At the rigid-ion Morse (force field) level, ZrSn2SiO8 [Cm, no. 8] (remark: doubtful: the cell and its end members may not have kept one structure) shows an energy relative to the composition-weighted average of ZrSi3O8 and ZrSn3O8 in their Fmm2 forms of 9.703 meV atom⁻¹.

According to DFT-r2SCAN, Ca3MgSe4 [Pm-3m, no. 221] has a formation energy from the elements of -2.06 eV/atom.

According to DFT-PBE, defect chalcopyrite ZnGa2Te4 has a CBM effective mass of 0.11 mₑ.

At the DFT-r2SCAN level, NaMnO2 [P2/c, no. 13] shows a maximum local spin moment of 3.217 μ_B. Measurements on NaMnO2 (C2/m) find an ordered moment of 2.92 μB (for Mn, neutron powder diffraction).

At the DFT (LDA) level, a sheet of 1T-HfSe2 [P-3m1] (2 layers) shows an E_vac − E_VBM of 5.55 eV.

According to DFT-PBEsol, the (110) surface of zinc-blende ZnS [F-43m] (7.6 Å film) has a surface energy γ of 0.53 J/m2.

At the LAK level, an aluminum-for-germanium substitution in a sheet of SnGeSSe3 (25% Al) (remark: doubtful) shows an E_vac − EF of 6.21 eV.

According to DFT-PBEsol, the (001) surface of NiNbO4 [P2/c] (9.9 Å film) has a magnetic moment per atom of 0.17 μB per atom.

According to DFT (LDA), a (11-20)-oriented surface of CaGaGeH [P3m1, no. 156] (10.4 Å film) (remark: doubtful: it includes the strain energy of another functional's geometry) has a surface energy γ of 1.05 J/m2.

At the SCAN level, a cadmium-for-sodium substitution (site 1 of 2) in ordered K0.2Na0.8Cl [C2/m, no. 12] (1 in 12) (remark: doubtful: it includes the strain energy of another functional's geometry) shows a ΔE_sub of 3.47 eV.

According to DFT-PBE, a neutral oxygen monovacancy (site 4 of 4) in Ti3GeO8 [P2/m, no. 10] (48-atom cell, from the pure elements) has an E_form of 4.32 eV.

According to DFT-PBEsol, a neutral silicon monovacancy in MoMn2Si [Fm-3m, no. 225] (32-atom cell) has an average displacement of first-nearest-neighbor atoms away from the defect site of -0.028 angstrom and a displacement d_max of the most displaced host atom of 0.030 angstrom.